Computed values

Crystal & Space group & Case & Functional & Remark & Result & experimental value \\
\hline
BaNiGa2 & Cmcm & (001) surface, 10.6 Å film & r2SCAN & - & mean nearest-neighbour distance 2.622 Å; film thickness (nucleus to nucleus) 9.101 Å; shortest interatomic distance 2.352 Å & - \\
monoclinic In₂Ti₂O₇ (110) & C2/m & 15.6 Å thick film & HSE06 & - & mean nearest-neighbour distance 1.872 Å; film thickness (nucleus to nucleus) 14.82 Å; shortest interatomic distance 1.789 Å & - \\
Ba3Pt4Sn4 & I-43m & - & PET-OMAD-S (machine-learned potential) & - & Voigt–Reuss–Hill shear modulus 21.88 GPa; E_Hill 59.38 GPa; second-order elastic constant C11 104.5 GPa; second-order elastic constant C12 51.67 GPa; second-order elastic constant C44 19.28 GPa; Hill-averaged Poisson ratio 0.357 & - \\
orthorhombic PtCuPS₂ & Cmc2₁ & - & HSE12 & - & calculated widest band gap in the vicinity of the Fermi level 0.988 eV; calculated HOMO-LUMO energy gap ΔEHL 0.988 eV & - \\
tetragonal Cs₂AgInCl₆ (cesium silver indium chloride) & I4/mmm & S_{Cl} center, site fraction 1/18 & LDA & doubtful: it includes the strain energy of another functional's geometry & substitution energy E_sub 2.70 eV & - \\
cubic Fe₁₃Ge₃ & Pm3̄m & Be_{Fe} center (site 1 of 4), site fraction 1/26 & PBEsol+DMFT & - & long-time d-shell moment in the paramagnet (maximum over sites) 2.331 Bohr magnetons; maximum equal-time d-shell moment 2.611 Bohr magnetons & - \\
tetragonal Ta₂MnAu₉ & P4/mmm & - & PBEsol & - & DOS within ~0.4 eV of EF 1.110 states/eV per atom; DOS spin polarization near EF -15.05 %; highest spin magnetic moment among all atomic sites 4.245 Bohr magnetons & - \\
rhombohedral CdHg₃SeTe₃ & R3m & Bi_{Te} center, site fraction 1/12 & r2SCAN & - & length of lattice vector a 9.149 Å; unit cell dimension c 11.24 Å; doped-site bond distance d_avg, averaged over the 4 nearest neighbours 2.818 Å; per-atom volume change ΔV/V0 0.262 % & - \\
rhombohedral Fe₆Co & R3̄m & - & HSE06 & - & DOS within ~0.2 eV of EF 0.436 states/eV per atom; DOS spin polarization near EF -57.77 %; highest spin magnetic moment among all atomic sites 3.013 Bohr magnetons & - \\
orthorhombic ordered GeSe₀.₅Te₀.₅ & Pmc2₁ & 2D sheet, 3L & SCAN & doubtful: the cells may differ in a second way, such as a distortion that only some of them made, so their differences needn't come from the stated change & E_vac − E_CBM 4.02 eV & - \\
hexagonal Mg₅Bi (101̄0) & P6̄2m & 14.4 Å thick film & PBEsol & - & specific surface energy 0.74 J/m² & - \\
RhCo₂Pt & - & slab cut parallel to the (100) plane, about 7 Å thick, with ruthenium in place of the outermost cobalt & PBEsol & - & DOS within ~0.2 eV of EF 1.489 states/eV per atom; DOS spin polarization near EF -10.63 %; highest spin magnetic moment among all atomic sites 1.718 Bohr magnetons & - \\
tetragonal AgCu₂BiF₈ & I4̄ & - & r²SCAN+D3(BJ) & - & calculated widest band gap in the vicinity of the Fermi level 2.616 eV; calculated HOMO-LUMO energy gap ΔEHL 0.963 eV & - \\
K2PdH6 & Fm-3m & - & SCAN+rVV10 & - & cell volume per atom 14.4 Å³ per atom & - \\
Hf5In3 & Cmmm & neutral Hf vacancy (site 3 of 3), 32-atom cell & r2SCAN & - & mean radial shift ⟨Δr⟩ of the defect's first neighbours (negative if inward) -0.021 Å; maximum host-atom displacement 0.071 Å & - \\
trigonal RbAgPtF₆ & P312 & neutral Oᵢ center, 27 atoms per supercell, pure elements as reference & mBEEF & doubtful: it includes the strain energy of another functional's geometry & E_f 1.50 eV & - \\
rhombohedral Ag₂Cu₇ & R3̄ & - & PBEsol & - & second-order elastic constant C33 246.1 GPa; second-order elastic constant C44 45.45 GPa; Hill-averaged Poisson ratio 0.361; vL (polycrystal) 4.712 km/s; polycrystalline shear wave velocity 2.199 km/s; θD^el 316.5 K & - \\
β-PbO2 & P42/mnm & Mg substituting for Pb, 12.5% Mg & r2SCAN & - & length of lattice vector a 4.965 Å; unit cell dimension c 3.373 Å; doped-site bond distance d_avg, averaged over the 6 nearest neighbours 2.100 Å; per-atom volume change ΔV/V0 -1.736 % & - \\
CaMg5Cu2 & Immm & (010) surface, 8.2 Å film & PBEsol & - & work function 3.31 eV & - \\
monoclinic MgZnSi₂O₆ (001) & C2/c & 7.4 Å thick film & N12 & doubtful: it includes the strain energy of another functional's geometry & specific surface energy 1.41 J/m² & - \\
orthorhombic Sc₂Pt₅Zn (100) & Pbam & 8.3 Å thick film & HSE06 & doubtful: it includes the strain energy of another functional's geometry & specific surface energy 2.08 J/m² & - \\
trigonal Mn₂Co₃Ge (101̄0) & P3̄m1 & 6.9 Å thick film & PBEsol & - & work function 4.49 eV & - \\
α-PbO2-type tin dioxide & Pbcn & - & r²SCAN+D3(BJ) & - & calculated widest band gap in the vicinity of the Fermi level 2.154 eV; calculated HOMO-LUMO energy gap ΔEHL 2.154 eV & SnO2 (Pbcn): band gap = 3.74 eV (film, optical transmission) \\
Ba2AgO3 & Immm & Na substituting for Ag, 1 in 5 & mBEEF & doubtful: it includes the strain energy of another functional's geometry & substitution energy E_sub -1.57 eV & - \\